DFT results

Measurements on AlAs (F-43m) find a volume of 22.67 Å³/atom (diffraction). Calculations on B1 AlAs with GFN1-xTB (tight binding) yield a volume of 16.6 A^3/atom.
Calculations on TaWN₂ (#164) with r²SCAN yield a volume of 10.4 A^3/atom.